Calculated properties

wurtzite zinc telluride by GW (G0W0@PBE) => theoretical smallest direct gap 2.269 eV [observed: ZnTe (P63mc): band gap = 2.3 eV (nanostructure, micro-photoluminescence of single nanowires at room temperature)]
GeSc2SeTe3 [Imm2], +3% uniaxial strain along [010] by LDA (remark: doubtful: the gap is so narrow that the bands may be crossed or inverted) => theoretical smallest direct gap 0.183 eV
1T-HfSe2 [P-3m1] by PBE+D3(BJ) => theoretical smallest direct gap 1.380 eV [observed: smallest direct gap = 2.02 eV (1T, reflectivity)]
C3Si2 [R3m], +1.5% (0001) biaxial strain by HSEsol => theoretical smallest direct gap 2.447 eV
2H-copper gallium oxide, +2% (0001) biaxial strain by HSE06+D3(BJ)-ATM => theoretical smallest direct gap 3.353 eV [observed: unstrained CuGaO2 (Pna21): band gap = 1.47 eV (powder, diffuse reflectance absorption edge)]
Si3N4 (silicon nitride) [P31c], lattice fixed to that of Ge3N4 by HSE06@PBE => theoretical smallest direct gap 4.677 eV [observed: unstrained Si3N4 (P31c): optical gap = 5.6 eV (powder, diffuse reflectance edge)]
Fe2Si3 [P-4c2] by HSE06 => theoretical smallest direct gap 0.888 eV
CdY4As4S [R3m], uniaxial [0001] strain of +2% by PBE => theoretical smallest direct gap 1.441 eV
SnTiBa2O6 [Fm-3m], +1.6% (001) biaxial strain by PBE0 => theoretical smallest direct gap 5.178 eV
ordered SnS0.75Se0.25, 2D sheet, biaxial strain ε_∥ = +0.75% by HSE06@PBE => theoretical smallest direct gap 1.418 eV
HgCdSeTe [R3m] by mBJ => theoretical smallest direct gap 0.544 eV
HfZrO4 [Cmmm], +1.6% uniaxial strain along [001], other dimensions held by PBEsol => theoretical smallest direct gap 3.592 eV
wurtzite AlN [P63mc] by GW (G0W0@PBE) => theoretical smallest direct gap 5.648 eV [observed: band gap = 6.3 eV (direct)]
Y2SeTe2 [P-6m2], lattice fixed to that of Y2STe2 by HSEsol => theoretical smallest direct gap 2.188 eV
zinc-blende gallium nitride, -2.4% (110) biaxial strain by PBEsol => theoretical smallest direct gap 1.801 eV [observed: unstrained GaN (zincblende, F-43m): band gap = 3.3 eV (0 K)]
SnZrSe4 [P-3m1] by LDA => theoretical smallest direct gap 0.918 eV
TiSi2O6 [C222], under 2 GPa by PBE => theoretical smallest direct gap 4.205 eV
GaInSeTe [P-6m2] by r2SCAN+rVV10 => theoretical smallest direct gap 0.187 eV
MgZnO2 [R-3m], -0.75% uniaxial strain along [0001] by HSE06@PBE => theoretical smallest direct gap 4.901 eV [observed: MgZnO2 (alloy, P63mc): band gap = 4.5 eV (film)]
Hf2BiKO6 [Amm2] by mBJ => theoretical smallest direct gap 4.968 eV
zinc-blende gallium antimonide [F-43m] by PBEsol (remark: doubtful: the gap is so narrow that the bands may be crossed or inverted) => theoretical smallest direct gap 0.018 eV [observed: band gap = 0.81 eV (zincblende, 4 K)]
Sc2CS [P3m1] by GW (G0W0@PBE) => theoretical smallest direct gap 2.075 eV
β-gallium selenide, (0001) biaxial strain, ε_∥ = +2.4%, ε_⊥ = 0 by HSE06 => theoretical smallest direct gap 1.215 eV [observed: unstrained GaSe (P63/mmc): smallest direct gap = 1.97 eV (powder, diffuse reflectance)]
ordered Si0.5Ge0.5 [P3m1], (0001) biaxial strain, ε_∥ = +3.6%, ε_⊥ = 0 by GFN1-xTB (tight binding) (remark: doubtful: the gap is so narrow that the bands may be crossed or inverted) => theoretical smallest direct gap 0.090 eV